{"formula": "SbGaSe2Te", "sg": "R3m", "case": "2D slab, 3L", "xc": "MACE-MPA-0 (machine-learned potential)", "remark": "doubtful: it includes the strain energy of another functional's geometry", "cleavage energy [J/m²]": -0.02}
{"formula": "Sc2AlN3", "sg": "Immm", "xc": "PBEsol", "volume [Å³ per atom]": 10.3}
{"formula": "Ge2SSe", "sg": "Pmn2_1", "case": "point defect N_S, 1 of 8 replaced", "xc": "rev-vdW-DF2", "remark": "doubtful: it includes the strain energy of another functional's geometry", "substitution energy [eV]": 2.12}
{"formula": "In3Ga2As5(11-20) slab", "sg": "Cm", "case": "6.3 Å thick film", "xc": "r²SCAN", "ionization energy [eV]": 5.19}
{"formula": "Ge7Si3", "sg": "R3m", "case": "point defect Ge_Si⁰ (site 2 of 3), 30 atoms per supercell", "xc": "GFN1-xTB (tight binding)", "calculated widest gap near the Fermi level [eV]": 0.224, "calculated gap between filled and empty levels [eV]": 0.224}
{"formula": "Th2Ga", "sg": "I4/mcm", "case": "Si substituting for Ga, 1 in 8", "xc": "r²SCAN", "lattice constant a [Å]": 7.512, "lattice constant c [Å]": 5.889, "mean distance from the doped site to its 10 nearest neighbours [Å]": 3.122, "change in volume per atom [%]": -0.197}
{"formula": "LiFeAs", "case": "slab model of the (100) surface, approximately 8 Å thick, with Ag on the outermost Li sites", "xc": "PBE", "mean distance to the nearest neighbour [Å]": 2.441, "height between the outermost atoms [Å]": 6.099, "distance from a replaced site to the nearest atom of the rest of the film [Å]": 2.658}
{"formula": "alpha-GeSe", "sg": "Pnma", "case": "2D slab, 4L", "xc": "rVV10", "ionization energy [eV]": 4.81, "experimental value": "GeSe (orthorhombic layered, Pnma): ionisation energy = 5.48 eV (XPS)"}
{"formula": "B20 PtAl(001) slab", "sg": "P2_13", "case": "12.2 Å thick film", "xc": "r²SCAN", "surface energy [J/m²]": 1.55}
{"formula": "Hf4TiC2N3", "sg": "Cm", "case": "Zr substituting for Hf (site 2 of 4), 1 in 12", "xc": "r²SCAN", "density of states within about 0.4 eV of the Fermi level [states/eV per atom]": 0.246}
{"formula": "Zr2Br7Cl", "sg": "P1", "xc": "TPSS", "remark": "doubtful: it includes the strain energy of another functional's geometry", "energy of mixing from ZrCl4 and ZrBr4 in the P2/c structure [meV/atom]": -0.129}
{"formula": "PtNi3", "sg": "Cmmm", "case": "point defect Cu_Ni (next to 8 Ni and 4 Pt), 16.7% Cu doping", "xc": "PBEsol", "lattice constant a [Å]": 5.108, "lattice constant b [Å]": 7.104, "lattice constant c [Å]": 2.615, "mean distance from the doped site to its 12 nearest neighbours [Å]": 2.560, "change in volume per atom [%]": 0.896}
{"formula": "YGaAl2O6", "sg": "R3", "xc": "MACE-MPA-0+D3(BJ) (machine-learned potential)", "bulk modulus [GPa]": 184}
{"formula": "TiSnSe", "sg": "P3m1", "xc": "PBE", "density of states within about 0.4 eV of the Fermi level [states/eV per atom]": 0.620}
{"formula": "GaAs(110) slab", "case": "12.1 Å thick film", "xc": "PBE+D3(BJ)", "remark": "doubtful: it includes the strain energy of another functional's geometry", "surface energy [J/m²]": 0.82, "experimental value": "surface energy = 0.73 J/m² (single crystal, (110) face, indentation bend fracture)"}
{"formula": "GeC2O6", "sg": "C222", "xc": "PBEsol", "highest zone-centre vibration of the computed cell [cm⁻¹]": 1190, "hole mass (harmonic mean over directions) [m_e]": 1.990}
{"formula": "LaLuO3", "sg": "P21/m", "xc": "MACE-MPA-0 (machine-learned potential)", "volume [Å³ per atom]": 14.6}
{"formula": "Ga4Se3S", "sg": "P3m1", "case": "point defect Se_S⁰, 32 atoms per supercell", "xc": "PBE0@PBE", "calculated widest gap near the Fermi level [eV]": 2.345, "calculated gap between filled and empty levels [eV]": 2.345}
{"formula": "bcc Fe", "sg": "Im-3m", "xc": "r²SCAN", "density of states within about 0.2 eV of the Fermi level [states/eV per atom]": 0.735, "mean Fermi velocity [10⁵ m/s]": 4.418, "spin polarisation near the Fermi level [%]": -67.22, "largest spin moment on one atom [μB]": 2.666, "experimental value": "ordered moment = 2.2 μB (for Fe, polarized neutron diffraction)"}
{"formula": "Ga2Al2SnO8", "sg": "C2/m", "xc": "PBE", "lattice constant a [Å]": 12.01, "lattice constant b [Å]": 3.068, "lattice constant c [Å]": 9.607, "β of the conventional cell [°]": 123.5}
{"formula": "LiBaBi", "sg": "P-6m2", "xc": "PBEsol", "lattice constant a [Å]": 4.862, "lattice constant c [Å]": 4.784, "density [g/cm³]": 5.989, "mean distance to the nearest neighbour [Å]": 3.101, "shortest distance between two atoms [Å]": 2.807}
{"formula": "3R-MoSSe", "sg": "R3m", "case": "sheet, 4 layers", "xc": "PBE+D3(BJ)", "cleavage energy [J/m²]": 0.64}
{"formula": "alpha-LiAlO2(11-20) slab", "case": "12.7 Å thick film", "xc": "PBE", "ionization energy [eV]": 5.83}
{"formula": "FeNiB2", "sg": "Pmn2_1", "xc": "PBEsol", "remark": "doubtful", "density of states within about 0.2 eV of the Fermi level [states/eV per atom]": 0.285}